We ran SevenNet-l3i5 (machine-learned potential) on Pt3ZnPbSb (P1) (remark: doubtful: it relaxed to a cell whose proportions differ from the given one's by over 8%) and found that its energy relative to the Amm2 order is -8.365 meV/atom.
We ran SevenNet-l3i5 (machine-learned potential) on Cs2La2OSe3 (P3m1) and found that its formation energy is -1.92 eV/atom.
We ran DFT (LDA) on BiSbTe (P4/nmm) and found that its volume is 29.1 Å³/atom.
We ran DFT-PBEsol on EuAg2Ga2 (I4/mmm) and found that its magnetic moment is 1.39 μB/atom.
We ran r2SCAN+D3(BJ) on C6H4BClF3AsO2 (C2/c) and found that its computed smallest direct gap is 3.123 eV.
When NbIrCuAl (P4/nmm) is calculated with DFT-PBEsol, the density of states within about 0.4 eV of the Fermi level is 0.642 states/eV per atom and the energy relative to the F-43m order is 71.35 meV/atom.
When Pt2Ni3Al5 (C2/m) ((001)-plane biaxial strain: +3%) is calculated with DFT (r2SCAN), the longest distance from Ni to its first shell of neighbours is 3.097 Å and the strain normal to the (001) plane is -2.178 %.
When La2PtAuGa4Al8 (I4/mmm) is calculated with DFT (r2SCAN), the bulk modulus is 96 GPa.
When CaAuSb (P6_3mc) ((10-10)-plane biaxial strain: +1.6%) is calculated with DFT (r2SCAN), the lattice constant c is 8.228 Å, the density is 7.696 g/cm³, the mean distance to the nearest neighbour is 2.877 Å, the shortest distance from Au to its first shell of neighbours is 2.712 Å, the longest distance from Au to its first shell of neighbours is 3.476 Å and the strain normal to the (10-10) plane is -1.048 %.
When Sr2Sc2O5 (P4/mmm) (lattice fixed to that of Sr2Lu2O5) is calculated with vdW-DF2, the computed smallest direct gap is 1.999 eV.
When Mn3FeGe2F12 (C2) is calculated with r2SCAN+rVV10, the largest spin moment on one atom is 4.337 μB.
When RhCo3O (Pm-3m) is calculated with PBEsol+DMFT, the largest lasting moment of a d shell in the paramagnet is 1.082 μB, the largest instantaneous moment of a d shell is 1.672 μB and the mass enhancement of the quasiparticles is 3.382.
When La3Rh2NiSn3 (P-62m) is calculated with DFT (LDA), the density of states within about 0.2 eV of the Fermi level is 0.568 states/eV per atom.
When Y3Li4Ge4 (Immm) is calculated with r2SCAN+rVV10, the density of states within about 0.4 eV of the Fermi level is 0.225 states/eV per atom.
When Ga2Al2BAs5 (P1) (P1 ordering, 63% unlike pairs) is calculated with hybrid DFT (HSE06), the volume is 20.8 Å³/atom.
We ran WC on MgWO4 (I4_1/a) and found that its computed band gap is 2.93 eV. As measured, MgWO4 (P2/c) has a band gap of 4.95 eV (77 K, excitation threshold of thermally stimulated luminescence).